We ran PBE0 on ZnO (P63/mmc) and found that its theoretical min. direct gap is 3.023 eV. In the lab, ZnO (adamantine, P63mc) shows a band gap of 3.3 eV (300 K). We ran DFT-r2SCAN on GeHfSiO₆ (P1, no. 1) and found that its theoretical min. direct gap is 5.240 eV. We ran PW91 on a sheet of Bi2Te3 and found that its theoretical min. direct gap is 1.286 eV. We ran DFT-r2SCAN on Pb₂BiTaO₆ (Pmm2, no. 25) and found that its theoretical min. direct gap is 1.801 eV. When a nanosheet of LiGaSSe (on the lattice of InGaSSe) is calculated with DFT (LDA) (remark: doubtful: the gap is so narrow that the bands may be crossed or inverted), the theoretical min. direct gap is 0.076 eV. We ran SCAN on cotunnite HfO2 (Pnma) (-1% biaxial strain in the (010) plane) and found that its theoretical min. direct gap is 4.036 eV. In the lab, unstrained HfO2 (phase not stated) shows a smallest direct gap of 5.9 eV. We ran DFT-HSE06 on Li₂CuClBr₂ (P3m1, no. 156) and found that its theoretical min. direct gap is 3.615 eV. When Y₂TaAsO₈ (Cm, no. 8) (-3% biaxial strain in the (100) plane, other dimensions held) is calculated with DFT-HSE06, the theoretical min. direct gap is 5.231 eV. We ran DFT (LDA) on MgCdZn₆O₈ (Cm, no. 8) (-0.5% biaxial strain in the (001) plane) and found that its theoretical min. direct gap is 0.947 eV. When 2H-MoTe₂ (+1.5% uniaxial strain along [11-20]) is calculated with DFT (LDA), the theoretical min. direct gap is 0.940 eV. Measurements on unstrained MoTe2 (P63/mmc) find a smallest direct gap of 1.06 eV (spectroscopic ellipsometry). When HfZr₂SiO₈ (I-4, no. 82) (at 5 GPa) is calculated with HSE06@PBE, the theoretical min. direct gap is 6.290 eV. We ran DFT-PBEsol on TeO₂ (P4₃2₁2, no. 96) and found that its theoretical min. direct gap is 2.806 eV. Experimentally, it has a smallest direct gap of 3.79 eV (alpha-TeO2 (paratellurite), powder, diffuse reflectance spectroscopy). We ran DFT-PBE on calcite-type NiCO₃ (+0.5% biaxial strain in the (0001) plane) and found that its theoretical min. direct gap is 1.674 eV. When LiLaBr₄ (R-3m, no. 166) is calculated with PBE+D3(BJ), the theoretical min. direct gap is 1.867 eV. We ran HSE06@PBE on In₂B₄N₃P₃ (Amm2, no. 38) and found that its theoretical min. direct gap is 1.417 eV. We ran DFT-PBEsol on ordered Hf₀.₂₅Zr₀.₇₅Se₂ (C2/c, no. 15) and found that its theoretical min. direct gap is 0.545 eV. We ran DFT-PBEsol on SnPt₂S₃Se₃ (P3m1, no. 156) and found that its theoretical min. direct gap is 0.741 eV. We ran HSE06@PBE on PbGe₃S₄ (Pm, no. 6) (on the lattice of PbGe3Se4) and found that its theoretical min. direct gap is 1.960 eV. When a nanosheet of SnCdSSe (-0.8% biaxial strain in its plane) is calculated with DFT-PBEsol, the theoretical min. direct gap is 0.509 eV. When GaAlAsSb (P3m1, no. 156) (+1% biaxial strain in the (0001) plane) is calculated with DFT-HSE06, the theoretical min. direct gap is 0.989 eV. When BaSrHf2O6 (Fm-3m) (on the lattice of BaSrTi2O6) is calculated with DFT-PBEsol, the theoretical min. direct gap is 3.793 eV. When TaNbO5 (I4mm) is calculated with HSE06@PBE, the theoretical min. direct gap is 3.163 eV. We ran DFT-PBE on BaSrTiSnO6 (F-43m) (-3% biaxial strain in the (001) plane) and found that its theoretical min. direct gap is 3.325 eV. When a nanosheet of BiSb₃Te₆ (+0.5% biaxial strain in its plane) is calculated with DFT-HSE06, the theoretical min. direct gap is 1.251 eV.